Relaxed structures from a DFT study of Cd on Be's site in BeO (P63mc)

They can include metastable forms and reference structures, such as a clean host or a free molecule. Learned potentials proposed many of the starting structures, and made any amorphous part.

A periodic cell (Be51CdO52), relaxed in r2SCAN with forces of up to 0.11 eV/Å left:
104
Lattice="6.7271 6.991 0 -2.6908 9.3213 0 4.0363 2.3303 8.741" pbc="T T T"
Cd 0.005 1.552 0.006
Be 2.732 10.879 0
Be 1.326 13.167 0.001
Be 4.012 13.239 0
O 1.338 3.88 1.649
O -0.002 6.212 1.644
O 2.694 6.217 1.648
O 1.34 8.545 1.645
O 4.041 8.543 1.645
O -1.346 8.554 1.645
O 5.392 10.879 1.647
O 4.028 3.872 1.654
O 5.37 6.222 1.652
O -0.005 10.865 1.651
O 2.704 10.877 1.651
O 4.027 13.216 1.651
O 6.725 8.546 2.038
Be 2.683 3.099 2.188
Be 1.345 5.443 2.177
Be 4.028 5.428 2.188
Be 0 7.764 2.181
Be 2.686 7.771 2.179
Be 1.354 10.094 2.177
Be 4.048 10.097 2.181
Be 2.688 12.429 2.187
Be 5.379 12.437 2.18
Be 4.033 14.77 2.178
Be 5.343 7.751 2.282
Be -1.315 10.076 2.283
Be 6.725 10.139 2.283
O 2.687 3.103 3.843
O 1.346 5.445 3.817
O 4.032 5.426 3.84
O 0 7.761 3.828
O 2.683 7.777 3.823
O 1.351 10.093 3.817
O 4.046 10.094 3.828
O 2.688 12.428 3.838
O 5.381 12.433 3.824
O 4.039 14.766 3.821
O 8.104 7.74 3.902
O 5.343 7.75 3.902
O 6.721 10.141 3.902
Be 2.682 6.226 4.347
Be 2.694 10.861 4.346
Be 4.044 13.214 4.347
Be 1.344 3.905 4.375
Be 4.032 3.879 4.382
Be 5.384 6.204 4.375
Be 1.339 8.545 4.363
Be 4.019 8.546 4.39
Be 6.727 8.547 4.371
Be 0.015 10.862 4.376
Be 5.369 10.891 4.39
Be 6.729 13.204 4.362
Be 5.388 15.517 4.391
O 2.67 6.238 5.979
O 5.41 6.221 5.997
O 1.335 8.548 6.011
O 4.031 8.54 6.028
O 9.419 8.519 5.998
O 6.734 8.553 6.024
O 2.69 10.843 5.978
O 5.363 10.884 6.029
O 8.054 10.898 5.998
O 4.064 13.213 5.978
O 6.734 13.209 6.01
O 5.381 15.518 6.029
O 4.036 3.884 6.064
Be 2.623 3.069 6.504
Be 4.035 5.517 6.497
Be 1.342 10.099 6.542
Be 2.761 12.385 6.489
Be 8.078 12.438 6.542
Be 4.037 14.747 6.548
Be 8.065 7.75 6.552
Be 2.677 7.783 6.552
Be 5.392 7.777 6.551
Be 4.034 10.086 6.557
Be 6.713 10.106 6.551
Be 5.399 12.434 6.552
Be 6.728 14.756 6.556
O 4.034 5.807 8.077
O 9.098 9.914 8.082
O 3.012 12.24 8.069
O 6.707 5.404 8.204
O 8.03 7.692 8.206
O 2.645 7.84 8.203
O 5.418 7.814 8.203
O 4.058 10.043 8.203
O 6.667 10.107 8.202
O 5.466 12.431 8.205
O 8.107 12.43 8.199
O 6.728 14.758 8.209
O 8.057 17.12 8.2
Be 5.408 6.292 8.727
Be 4.045 8.532 8.732
Be 9.342 8.482 8.73
Be 6.732 8.56 8.733
Be 2.744 10.811 8.726
Be 5.365 10.871 8.733
Be 7.99 10.862 8.726
Be 4.125 13.17 8.729
Be 9.399 13.301 8.728

A periodic cell (Be51CdO52, charge +2, atomic moments summing to 1.8 μB), relaxed in r2SCAN with forces of up to 0.45 eV/Å left:
104
Lattice="6.7271 6.991 0 -2.6908 9.3213 0 4.0363 2.3303 8.741" pbc="T T T"
Be 1.419 3.954 0.024
Be 5.304 6.114 0.013
Be -0.003 6.209 0.007
Be 2.695 6.216 0.012
Be -1.295 8.457 0.004
Be 1.333 8.545 0.002
Be 3.914 8.541 0.009
Be 0.137 10.843 0.005
Be 2.732 10.884 0.002
Be 5.333 10.983 0.01
Be 1.346 13.161 0.011
Be 4.006 13.231 0.005
O -0.001 6.213 1.642
O 2.693 6.211 1.65
O 1.342 8.545 1.643
O 4.037 8.541 1.644
O -1.346 8.552 1.641
O 0.003 10.866 1.649
O 5.393 10.876 1.644
O 4.029 13.215 1.648
O 1.345 3.877 1.653
O 4.031 3.872 1.656
O 5.368 6.219 1.651
O 2.707 10.878 1.651
O 6.726 8.543 1.977
Be 2.7 3.101 2.2
Be 4.021 5.419 2.199
Be 1.343 5.453 2.192
Be 0.009 7.761 2.191
Be 2.673 7.766 2.191
Be 1.368 10.091 2.187
Be 4.037 10.1 2.191
Be 2.692 12.428 2.193
Be 5.378 12.447 2.19
Be 4.034 14.758 2.187
Be 5.304 7.729 2.27
Be -1.27 10.054 2.262
Be 6.725 10.181 2.27
O 1.343 5.441 3.822
O -0.003 7.768 3.827
O 2.685 7.774 3.826
O 1.346 10.097 3.823
O 4.042 10.097 3.827
O 5.383 12.43 3.823
O 4.039 14.765 3.821
O 2.693 3.109 3.856
O 4.034 5.427 3.855
O 5.361 7.76 3.877
O 8.084 7.758 3.874
O 6.723 10.117 3.878
O 2.685 12.433 3.852
Be 2.675 6.227 4.349
Be 2.691 10.862 4.348
Be 4.051 13.212 4.348
Be 1.347 3.907 4.368
Be 4.038 3.879 4.369
Be 5.394 6.199 4.366
Be 1.338 8.544 4.362
Be 6.724 8.547 4.395
Be 4.015 8.552 4.378
Be 0.019 10.868 4.367
Be 5.362 10.892 4.381
Be 6.727 13.209 4.363
Be 5.386 15.51 4.38
O 2.673 6.239 5.99
O 5.406 6.227 5.998
O 4.033 8.541 6.017
O 9.406 8.523 6.001
O 1.335 8.556 6.012
O 6.728 8.551 6.025
O 2.69 10.85 5.989
O 5.366 10.881 6.019
O 8.043 10.892 5.999
O 4.067 13.215 5.984
O 6.738 13.212 6.011
O 5.38 15.526 6.02
O 4.032 3.885 6.139
Be 4.033 5.548 6.469
Be 8.054 7.743 6.544
Be 2.672 7.797 6.534
Be 5.384 7.786 6.532
Be 1.341 10.097 6.536
Be 4.039 10.086 6.54
Be 6.696 10.103 6.543
Be 9.316 10.051 6.48
Be 2.794 12.38 6.479
Be 5.412 12.433 6.542
Be 8.07 12.443 6.533
Be 4.046 14.75 6.535
Be 6.729 14.758 6.546
O 4.045 5.822 8.105
O 9.063 9.91 8.107
O 3.034 12.25 8.097
O 6.713 5.408 8.202
O 8.021 7.701 8.202
O 2.657 7.837 8.196
O 5.386 7.802 8.195
O 4.054 10.057 8.195
O 6.657 10.083 8.198
O 5.477 12.425 8.202
O 8.114 12.42 8.201
O 6.73 14.76 8.204
O 8.055 17.128 8.203
Cd 4.049 3.869 8.671

A periodic cell (Be51CdO52, charge -2), relaxed in r2SCAN with forces of up to 0.20 eV/Å left:
104
Lattice="6.7271 6.991 0 -2.6908 9.3213 0 4.0363 2.3303 8.741" pbc="T T T"
Be 2.734 10.876 0
Cd 0.026 1.535 0.108
O 0.004 6.203 1.649
O 1.353 3.901 1.661
O 4.027 3.866 1.652
O 2.697 6.223 1.65
O 5.354 6.2 1.663
O -1.33 8.521 1.661
O 1.336 8.542 1.65
O 4.016 8.546 1.653
O 0.029 10.864 1.664
O 2.716 10.878 1.654
O 5.383 10.9 1.656
O 4.023 13.219 1.651
Be 2.676 3.09 2.185
Be 1.351 5.443 2.175
Be 4.026 5.424 2.185
Be 0 7.757 2.183
Be 2.685 7.776 2.179
Be -1.345 10.091 2.239
Be 1.36 10.093 2.175
Be 4.063 10.092 2.183
Be 2.688 12.429 2.18
Be 5.378 12.44 2.179
Be 4.031 14.782 2.173
Be 5.352 7.761 2.266
Be 6.725 10.13 2.274
O 6.708 8.559 2.487
O 2.683 3.095 3.842
O 4.016 5.403 3.836
O 1.355 5.467 3.815
O 0.009 7.739 3.836
O 2.661 7.781 3.825
O 1.377 10.085 3.811
O 4.055 10.096 3.834
O 2.688 12.427 3.828
O 5.365 12.459 3.823
O 4.035 14.776 3.815
O 5.237 7.693 3.942
O 8.2 7.683 3.928
O 6.718 10.264 3.945
Be 6.724 8.548 4.154
Be 2.681 6.232 4.343
Be 2.702 10.853 4.34
Be 4.04 13.233 4.338
Be 1.343 3.93 4.382
Be 4.023 3.869 4.382
Be 5.365 6.195 4.38
Be 1.333 8.54 4.365
Be 4.002 8.537 4.406
Be 0.032 10.844 4.377
Be 5.369 10.917 4.409
Be 6.729 13.198 4.364
Be 5.403 15.513 4.396
O 2.684 10.826 5.949
O 4.072 13.23 5.947
O 4.04 3.881 6.035
O 2.658 6.241 5.957
O 5.423 6.208 5.987
O 1.333 8.54 6.012
O 4.019 8.542 6.044
O 6.737 8.559 6.007
O 5.345 10.895 6.047
O 8.06 10.92 5.987
O 6.729 13.211 6.012
O 5.388 15.51 6.034
O 6.747 17.836 5.985
Be 2.628 3.072 6.504
Be 4.037 5.515 6.498
Be 5.407 7.776 6.538
Be 8.062 7.767 6.535
Be 1.343 10.098 6.539
Be 6.72 10.099 6.538
Be 2.765 12.384 6.472
Be 8.078 12.438 6.545
Be 4.038 14.747 6.547
Be 2.681 7.772 6.569
Be 4.023 10.093 6.581
Be 5.383 12.438 6.573
Be 6.726 14.757 6.562
O 4.023 5.884 7.996
O 9.027 9.879 8.001
O 3.121 12.178 7.951
O 6.721 5.408 8.194
O 8.034 7.684 8.205
O 2.631 7.843 8.213
O 5.429 7.813 8.204
O 4.055 10.024 8.219
O 6.653 10.113 8.202
O 5.48 12.442 8.218
O 8.098 12.439 8.194
O 6.728 14.758 8.212
O 8.057 17.105 8.187
Be 5.376 6.247 8.716
Be 4.048 8.523 8.728
Be 9.364 8.528 8.72
Be 6.735 8.559 8.72
Be 2.722 10.863 8.721
Be 5.361 10.872 8.729
Be 8.029 10.853 8.712
Be 4.068 13.166 8.724
Be 9.423 13.265 8.722
Be 5.358 15.502 8.733
Be 8.049 15.575 8.738

A periodic cell (Be51CdO52, charge -1, atomic moments summing to 0.7 μB), relaxed in r2SCAN with forces of up to 0.16 eV/Å left:
104
Lattice="6.7271 6.991 0 -2.6908 9.3213 0 4.0363 2.3303 8.741" pbc="T T T"
Be 2.732 10.879 0.001
Be 4.014 13.24 0.001
Cd 0.009 1.549 0.052
O 0.001 6.209 1.648
O 1.34 8.542 1.647
O 1.342 3.892 1.655
O 4.024 3.871 1.654
O 2.696 6.219 1.651
O 5.361 6.215 1.656
O -1.337 8.544 1.653
O 4.031 8.54 1.652
O 0.007 10.861 1.659
O 2.709 10.875 1.656
O 5.391 10.89 1.655
O 4.024 13.22 1.655
Be 2.676 3.094 2.185
Be 1.348 5.442 2.176
Be 4.028 5.428 2.187
Be 0 7.762 2.179
Be 2.687 7.772 2.179
O 6.72 8.547 2.233
Be 1.355 10.092 2.174
Be 4.057 10.092 2.179
Be 2.686 12.429 2.18
Be 5.378 12.438 2.177
Be 4.031 14.78 2.173
Be 5.346 7.753 2.29
Be -1.322 10.079 2.283
Be 6.726 10.134 2.288
O 2.685 3.099 3.841
O 4.025 5.417 3.838
O 1.347 5.453 3.816
O 0.002 7.753 3.83
O 2.674 7.779 3.825
O 1.361 10.089 3.813
O 4.048 10.096 3.83
O 2.689 12.428 3.828
O 5.375 12.443 3.822
O 4.038 14.769 3.817
O 5.301 7.729 3.927
O 8.142 7.716 3.921
O 6.718 10.187 3.925
Be 2.68 6.228 4.344
Be 6.727 8.548 4.288
Be 2.696 10.859 4.343
Be 4.043 13.221 4.343
Be 1.343 3.914 4.379
Be 4.029 3.874 4.382
Be 5.377 6.2 4.378
Be 1.336 8.543 4.364
Be 4.012 8.543 4.398
Be 0.022 10.855 4.379
Be 5.368 10.901 4.399
Be 6.728 13.203 4.364
Be 5.393 15.514 4.396
O 4.038 3.884 6.043
O 2.663 6.239 5.964
O 5.416 6.215 5.989
O 1.336 8.544 6.011
O 4.025 8.539 6.034
O 6.737 8.556 6.011
O 2.688 10.834 5.962
O 5.354 10.889 6.036
O 8.056 10.908 5.991
O 4.067 13.221 5.962
O 6.731 13.209 6.011
O 5.385 15.514 6.032
O 6.739 17.839 5.991
Be 2.627 3.072 6.509
Be 4.035 5.517 6.501
Be 5.4 7.776 6.546
Be 8.066 7.758 6.544
Be 1.344 10.099 6.542
Be 6.715 10.104 6.545
Be 2.761 12.384 6.487
Be 8.079 12.438 6.542
Be 4.037 14.747 6.547
Be 2.678 7.776 6.561
Be 4.029 10.087 6.568
Be 5.39 12.437 6.562
Be 6.728 14.756 6.557
O 4.028 5.862 8.032
O 9.054 9.892 8.041
O 3.07 12.205 8.013
O 6.72 5.409 8.198
O 8.031 7.689 8.204
O 2.637 7.842 8.208
O 5.424 7.816 8.203
O 4.059 10.033 8.21
O 6.662 10.108 8.2
O 5.474 12.438 8.211
O 8.097 12.438 8.194
O 6.729 14.759 8.208
O 8.056 17.107 8.195
Be 5.392 6.271 8.717
Be 4.045 8.529 8.73
Be 9.351 8.504 8.72
Be 6.732 8.559 8.728
Be 2.737 10.832 8.719
Be 5.367 10.872 8.729
Be 8.009 10.859 8.718
Be 4.1 13.168 8.723
Be 9.41 13.283 8.723
Be 5.363 15.501 8.738

A periodic cell (Be51CdO52, charge +1, atomic moments summing to 0.9 μB), relaxed in r2SCAN with forces of up to 0.13 eV/Å left:
104
Lattice="6.7271 6.991 0 -2.6908 9.3213 0 4.0363 2.3303 8.741" pbc="T T T"
Be 5.304 6.132 0.005
Be 2.689 6.227 0.002
Be 3.924 8.549 0.002
Be 2.732 10.887 0.001
Be 1.333 13.17 0.004
Be 4.013 13.239 0.001
O 1.338 3.873 1.644
O -0.001 6.211 1.644
O -1.344 8.55 1.646
O 1.342 8.546 1.647
O 4.039 8.542 1.647
O 5.393 10.875 1.64
O 4.028 3.871 1.655
O 2.693 6.214 1.652
O 5.367 6.217 1.653
O -0.002 10.863 1.651
O 2.705 10.878 1.652
O 4.027 13.215 1.651
O 6.724 8.523 2.001
Be 2.69 3.1 2.189
Be 1.344 5.443 2.178
Be 4.022 5.421 2.194
Be 0.008 7.759 2.187
Be 2.679 7.767 2.187
Be 1.362 10.093 2.185
Be 4.043 10.1 2.186
Be 2.69 12.429 2.19
Be 5.379 12.44 2.182
Be 4.034 14.761 2.184
Be 5.32 7.733 2.28
Be -1.288 10.058 2.276
Be 6.724 10.155 2.262
O 2.69 3.105 3.847
O 1.344 5.439 3.815
O 4.032 5.424 3.847
O 0 7.764 3.83
O 2.684 7.774 3.825
O 1.349 10.096 3.824
O 4.042 10.094 3.827
O 2.686 12.43 3.845
O 5.382 12.429 3.822
O 4.039 14.764 3.821
O 8.094 7.749 3.889
O 5.351 7.753 3.888
O 6.722 10.119 3.877
Be 2.677 6.225 4.348
Be 4.048 13.211 4.347
Be 1.345 3.903 4.366
Be 4.035 3.877 4.376
Be 5.388 6.201 4.372
Be 1.34 8.545 4.365
Be 4.017 8.546 4.387
Be 6.724 8.541 4.389
Be 0.016 10.866 4.373
Be 2.694 10.863 4.35
Be 5.365 10.888 4.381
Be 6.729 13.205 4.361
Be 5.386 15.513 4.387
O 2.67 6.24 5.98
O 5.407 6.222 5.994
O 4.031 8.54 6.024
O 9.411 8.525 6.004
O 1.335 8.555 6.013
O 6.73 8.552 6.025
O 2.692 10.849 5.989
O 5.367 10.882 6.021
O 8.048 10.895 5.996
O 4.067 13.214 5.981
O 6.737 13.212 6.01
O 5.381 15.521 6.026
O 4.035 3.883 6.103
Be 4.033 5.54 6.487
Be 8.057 7.745 6.549
Be 2.674 7.791 6.548
Be 5.388 7.779 6.548
Be 1.342 10.1 6.543
Be 4.04 10.083 6.55
Be 6.704 10.104 6.546
Be 9.332 10.06 6.488
Be 2.782 12.384 6.487
Be 5.408 12.434 6.547
Be 8.076 12.443 6.536
Be 4.04 14.75 6.543
Be 6.73 14.759 6.554
O 4.034 5.806 8.079
O 9.071 9.918 8.105
O 3.03 12.245 8.092
O 6.708 5.408 8.205
O 8.026 7.704 8.206
O 2.647 7.845 8.203
O 5.411 7.813 8.202
O 4.063 10.05 8.201
O 6.666 10.1 8.2
O 5.473 12.43 8.205
O 8.109 12.43 8.201
O 6.728 14.764 8.21
O 8.056 17.133 8.208
Cd 4.042 3.872 8.697
Be 5.418 6.296 8.729
Be 4.043 8.536 8.737
Be 2.752 10.798 8.738
Be 5.368 10.876 8.74
Be 4.155 13.178 8.737
Be 9.394 13.314 8.727

A periodic cell (Be111CdO112), relaxed in r2SCAN with forces of up to 0.12 eV/Å left:
224
Lattice="-1.3454 11.6517 -4.3705 -9.4179 6.991 4.3705 9.4179 -2.3303 8.741" pbc="T T T"
O -1.345 8.553 -2.722
O -2.697 10.882 -2.718
O 0.007 10.881 -2.717
O -4.032 13.197 -2.716
Be -1.345 10.107 -2.185
Be -2.722 12.41 -2.076
O 0.001 3.489 -0.663
O -1.383 5.522 -0.536
O -2.698 7.793 -0.535
O 0.001 7.793 -0.534
O -4.04 10.098 -0.531
O -1.346 10.11 -0.527
O 1.349 10.098 -0.532
O -5.383 12.425 -0.532
O -2.727 12.407 -0.453
O -6.709 14.739 -0.536
Cd 0.002 1.554 0
Be -1.367 3.988 -0.013
Be 0.001 6.249 -0.004
Be -2.71 6.251 0.004
Be -4.039 8.552 -0.001
Be -1.347 8.558 0.001
Be 1.352 8.552 0.002
Be -5.379 10.876 0.001
Be -2.698 10.863 0.032
Be 0.007 10.862 0.032
Be -6.722 13.199 -0.001
Be -4.05 13.205 0.032
Be -1.345 13.204 0.018
Be -8.05 15.5 0.003
Be -5.371 15.528 0
Be -9.34 17.794 -0.014
O -4.022 8.548 1.649
O -6.691 8.556 1.615
O -8.044 10.9 1.615
O 2.676 10.879 1.648
O -6.717 13.215 1.648
O -5.378 15.539 1.65
O -4.028 3.88 1.65
O -1.335 3.887 1.655
O 1.338 3.885 1.655
O -5.375 6.211 1.654
O -2.691 6.221 1.657
O 0.002 6.219 1.652
O 2.695 6.218 1.658
O -1.34 8.546 1.653
O 1.347 8.545 1.654
O 4.035 8.546 1.654
O -5.373 10.88 1.654
O -2.689 10.867 1.673
O -0.004 10.866 1.672
O -9.418 13.211 1.652
O -4.042 13.211 1.672
O -1.345 13.204 1.669
O -8.068 15.531 1.656
O 0.001 1.554 2.045
Be -2.682 3.103 2.187
Be 2.684 3.1 2.188
Be -4.027 5.434 2.188
Be -1.343 5.447 2.191
Be 1.347 5.445 2.191
Be 4.032 5.427 2.188
Be -5.354 7.767 2.181
Be -2.681 7.772 2.19
Be 0.002 7.771 2.188
Be 2.689 7.768 2.191
Be -6.721 10.102 2.17
Be -4.034 10.098 2.194
Be -1.346 10.094 2.201
Be 1.339 10.096 2.195
Be 4.011 10.101 2.182
Be -5.381 12.431 2.194
Be -2.691 12.428 2.194
Be 0 12.427 2.194
Be -8.059 12.453 2.181
Be -9.418 14.767 2.186
Be -6.718 14.765 2.189
Be -4.041 14.762 2.197
Be -8.064 17.085 2.188
Be 1.379 0.757 2.294
Be 0.001 3.145 2.296
O -7.742 7.577 3.708
O 6.399 9.909 3.709
O 4.043 0.778 3.839
O -2.68 3.101 3.844
O 2.683 3.098 3.845
O 5.38 3.107 3.836
O -6.674 5.362 3.834
O -4.014 5.426 3.837
O -1.341 5.441 3.843
O 1.346 5.438 3.842
O 4.022 5.413 3.838
O 5.331 7.692 3.833
O -5.289 7.761 3.834
O -2.664 7.769 3.84
O 0.003 7.766 3.84
O 2.675 7.758 3.839
O -6.735 10.093 3.83
O -4.034 10.1 3.843
O -1.35 10.097 3.847
O 1.322 10.096 3.843
O 3.948 10.092 3.834
O -5.38 12.429 3.842
O -2.69 12.428 3.843
O 0 12.428 3.843
O -8.033 12.511 3.835
O -6.713 14.781 3.839
O -4.04 14.758 3.838
O 1.383 0.755 3.917
O 0.001 3.148 3.92
Be 4.036 -0.774 4.37
Be 2.707 1.551 4.403
Be 5.384 1.556 4.369
Be -1.351 3.898 4.404
Be 1.355 3.896 4.404
Be 4.03 3.872 4.373
Be -5.352 6.198 4.365
Be -2.679 6.216 4.372
Be 0.003 6.215 4.376
Be 2.687 6.208 4.373
Be 5.362 6.178 4.373
Be -6.626 8.512 4.357
Be -3.995 8.546 4.376
Be -1.334 8.545 4.376
Be 1.339 8.543 4.375
Be 4.012 8.53 4.364
Be 6.651 8.473 4.356
Be 5.283 10.845 4.357
Be -5.382 10.874 4.372
Be -2.692 10.877 4.375
Be -0.01 10.876 4.375
Be 2.653 10.875 4.376
Be -8.049 10.978 4.358
Be -6.706 13.24 4.377
Be -4.035 13.202 4.372
Be -1.344 13.202 4.372
Be 1.347 13.203 4.372
Be -5.376 15.546 4.373
Be -2.689 15.523 4.356
O 6.694 -0.763 5.986
O 2.697 1.557 6.043
O 5.377 1.559 6.022
O -1.352 3.892 6.045
O 1.355 3.89 6.044
O 4.036 3.882 6.023
O 6.718 3.897 6.016
O -5.376 6.213 6.019
O -2.686 6.217 6.024
O 0.002 6.215 6.028
O 2.691 6.213 6.024
O 5.377 6.211 6.023
O -6.729 8.535 6.024
O -4.029 8.546 6.025
O -1.339 8.544 6.026
O 1.344 8.544 6.025
O 4.035 8.543 6.017
O -5.39 10.866 6.022
O -2.694 10.872 6.024
O -0.002 10.873 6.024
O 2.687 10.871 6.025
O -4.042 13.189 6.019
O -1.345 13.196 6.024
O 1.353 13.189 6.019
O -2.697 15.5 5.987
Be 6.724 0.782 6.541
Be -1.344 14.752 6.541
Be 4.037 0.778 6.563
Be 0.001 3.107 6.559
Be 2.697 3.108 6.567
Be 5.38 3.111 6.556
Be 8.06 3.133 6.551
Be -4.032 5.438 6.553
Be -1.342 5.444 6.568
Be 1.346 5.441 6.567
Be 4.036 5.434 6.556
Be 6.724 5.447 6.555
Be -5.372 7.765 6.559
Be -2.687 7.77 6.554
Be 0.002 7.766 6.561
Be 2.692 7.768 6.551
Be 5.375 7.764 6.558
Be -4.038 10.097 6.557
Be -1.346 10.1 6.554
Be 1.342 10.099 6.556
Be 4.03 10.093 6.558
Be -2.692 12.423 6.555
Be 0.002 12.423 6.557
Be 2.698 12.42 6.556
Be -4.049 14.735 6.551
O 4.035 0.777 8.211
O 6.738 0.774 8.201
O 0.001 3.101 8.2
O 2.698 3.104 8.209
O 5.38 3.111 8.209
O -4.037 5.442 8.2
O -1.342 5.442 8.22
O 1.345 5.441 8.219
O 4.04 5.434 8.202
O -2.693 7.774 8.195
O 0.002 7.767 8.215
O 2.698 7.772 8.194
O -1.346 10.104 8.2
O 1.345 10.103 8.202
O -2.691 12.424 8.206
O 0.003 12.424 8.209
O -1.345 14.768 8.2
Be 5.383 1.555 8.74
Be 1.348 3.871 8.726
Be 4.036 3.883 8.743
Be -2.7 6.225 8.725
Be 2.704 6.221 8.725
Be -1.354 8.554 8.724
Be 1.358 8.552 8.724
Be -2.692 10.876 8.738
Be -0.001 10.874 8.739
Be -1.344 13.203 8.738
Be 0.002 6.217 8.761
O 1.354 3.848 10.358
O 0.001 6.215 10.447
O -1.371 8.571 10.356
Be 2.706 3.083 10.922
Be -1.425 5.392 10.87
Be 1.427 5.391 10.869
Be 0.001 7.862 10.869
